tetragonal MnRu2Sb (space group P4/mmm, no. 123) was studied in PET-OMat-S (machine-learned potential), where its volume equals 15.3 Å³ per atom.
TiZnGa (space group P63/mmc) was studied in SOGGA, where its volume equals 14.7 Å³ per atom.
Within GGA-PBEsol, orthorhombic Hf2Zr2FeCoNi2 (space group Amm2, no. 38) (1/1 superlattice) is found to have a volume of 15.7 Å³ per atom.
cubic potassium metatantalate (KTaO3) (space group Pm-3m, no. 221) was studied in SCAN, where its volume equals 12.6 Å³ per atom. As measured, KTaO3 (Pm-3m) has a volume of 12.69 Å³/atom (298 K, diffraction).
Within rVV10, trigonal HfNbSeSTe2 (space group P3m1, no. 156) (2/2 superlattice) is found to have a volume of 26.0 Å³ per atom.
chalcopyrite silver thioaluminate was studied in PET-OMAD-S+D3(BJ) (machine-learned potential), where its volume equals 20.1 Å³ per atom. Measurements on it find a volume of 20.80 Å³/atom (diffraction).
Within GFN1-xTB (tight binding), tetragonal In3P2As (space group I-4m2, no. 119) is found to have a volume of 27.0 Å³ per atom.
Ti2Ni3CuGa2 (space group P3m1) was studied in GGA-PBEsol, where its volume equals 13.1 Å³ per atom.
orthorhombic MgHgCd2Se4 (space group P2221, no. 17) (2/2 superlattice) was studied in GGA-PBEsol, where its volume equals 27.9 Å³ per atom.
Within TPSS, L10 TaIr is found to have a volume of 15.9 Å³ per atom. Experiment gives TaIr (Pmma) a volume of 15.47 Å³/atom (diffraction).
orthorhombic MoWSiGe3 (space group Amm2, no. 38) (1/1 superlattice) was studied in GGA-PBEsol, where its volume equals 14.5 Å³ per atom.
Within PET-OMAD-S (machine-learned potential), CsAuTe (space group Cmcm) is found to have a volume of 41.4 Å³ per atom. When CsAuTe (Pmma) is measured, the volume is 39.55 Å³/atom (diffraction).
Within HSE, trigonal Cs2Al2BiAsH2 (space group P3m1, no. 156) (2/2 superlattice) is found to have a volume of 27.5 Å³ per atom.
tetragonal LaCoIn2Bi (space group P4/mmm, no. 123) was studied in GGA-PBEsol, where its volume equals 24.8 Å³ per atom.
Within SOGGA, hexagonal La2AuZnGe2 (space group P-6m2, no. 187) is found to have a volume of 22.6 Å³ per atom.
cubic Zr6CdIn (space group Pm-3, no. 200) (1/1 superlattice) was studied in GGA-PBEsol, where its volume equals 21.4 Å³ per atom.
Within r²SCAN, monoclinic In2AlGaN2As2 (space group Pm, no. 6) (1/1 superlattice) is found to have a volume of 18.9 Å³ per atom.
K2AlInSb2 (space group Cm) (1 + 1 superlattice) was studied in GGA-PBEsol, where its volume equals 33.7 Å³ per atom.
tetragonal Ba4GeP (space group P4/mmm, no. 123) was studied in HSEsol, where its volume equals 38.9 Å³ per atom.
rhombohedral Sc2Ru3Co (space group R-3m, no. 166) was studied in r²SCAN, where its volume equals 15.5 Å³ per atom.
Within SCAN, PdAuSn8 (space group C222) (1 + 1 superlattice) is found to have a volume of 24.4 Å³ per atom.
monoclinic niobium diarsenide (NbAs2) (space group C2/m, no. 12) was studied in GGA-PBEsol, where its volume equals 17.7 Å³ per atom. As measured, it has a volume of 18.01 Å³/atom (295 K, diffraction).
Within GGA-PBEsol, tetragonal Os4Ga (space group I4/m, no. 87) is found to have a volume of 14.0 Å³ per atom.
β′-NbRu was studied in WC, where its volume equals 15.5 Å³ per atom. In experiments on it, the volume is 15.21 Å³/atom (diffraction).
Within GGA-PBEsol, MnCoZn2 (space group P4/mmm) is found to have a volume of 12.2 Å³ per atom.
W2HfVS8 (space group Pma2) (2 + 2 superlattice) was studied in r2SCAN+D3(BJ), where its volume equals 18.8 Å³ per atom.
tetragonal TiRh2Si (space group I4/mmm, no. 139) was studied in PET-OMat-S (machine-learned potential), where its volume equals 13.8 Å³ per atom.
tetragonal Zr2PtCo3Si4 (space group P-4m2, no. 115) was studied in GGA-PBEsol, where its volume equals 13.7 Å³ per atom.
Within r²SCAN, tetragonal Cs2Cd2PSb (space group P4mm, no. 99) is found to have a volume of 33.4 Å³ per atom.
orthorhombic Mo4Rh2CoNi (space group Pmm2, no. 25) (1/1 superlattice) was studied in SevenNet-0 (machine-learned potential), where its volume equals 14.0 Å³ per atom.
Within GGA-PBEsol, hexagonal CoMoAs2 (space group P63/mmc, no. 194) is found to have a volume of 14.6 Å³ per atom.
chalcopyrite copper thiogallate was studied in HSE, where its volume equals 18.9 Å³ per atom. In the lab, it shows a volume of 18.75 Å³/atom (diffraction).